DFT results

double perovskite GeLa2MgO6, Hf_{Mg}, site fraction 1/4; HSE06 (remark: doubtful: it includes the strain energy of another functional's geometry); substitution energy 3.40 eV
rhombohedral AuIn4Sb (R-3m, rhombohedral); PET-MAD-S 1.6 (machine-learned potential); formation energy -0.13 eV per atom
monoclinic Al3As2Ga3P4 (Pm, monoclinic), Sb_{As} (next to 1 Al and 3 Ga), site fraction 1/4; HISS; theoretical widest gap near the Fermi level 2.030 eV; theoretical gap between filled and empty levels 2.030 eV
kesterite Cu2ZnSnSe4 (I-4), W substituting for Sn, 1 in 5; HSE06; theoretical widest gap near the Fermi level 0.804 eV; theoretical gap between filled and empty levels 0.804 eV; net spin moment of the cell 2 μB; largest spin moment on one atom 1.315 μB [observed: undoped Cu2ZnSnSe4 (I-4): band gap 1.0 eV]
hexagonal CCuNS (P63mc, hexagonal), In_{Cu}, site fraction 1/18; PBEsol; substitution energy 0.95 eV
LuPtSn (P-62m), (10-10) surface, 12.8 Å film; r2SCAN; surface energy 1.43 J/m²
orthorhombic Cu3NaS2Te2Zr (Cmm2, orthorhombic); WC (remark: doubtful: it includes the strain energy of another functional's geometry); formation energy -0.62 eV per atom
trigonal Br6CdSbTl (P312, trigonal), (11-20)-oriented surface, 10.7 Å slab; HISS; theoretical band gap 3.98 eV
Nb2Tl5S4Cl9 (Immm), Sn substituting for Tl (6-fold site), 1 in 10; HSE06; theoretical widest gap near the Fermi level 2.378 eV; theoretical gap between filled and empty levels 0.000 eV
orthorhombic FrH5Rb4 (Immm, orthorhombic), (100)-oriented surface, 6.4 Å slab; HSE06; distance between the film's outermost nuclei 4.520 Å; shortest distance between two atoms 2.881 Å
InAlS2 (Ima2); mBEEF; hole mass (harmonic mean over directions) 0.648 m_e
cubic Fe4MgMo (F-43m, cubic), W_{Mo}, site fraction 1/4; r2SCAN (remark: doubtful); density of states within about 0.4 eV of the Fermi level 0.630 states/eV per atom; spin polarisation near the Fermi level 19.98 %; net spin moment of the cell 31.4 μB; largest spin moment on one atom 2.490 μB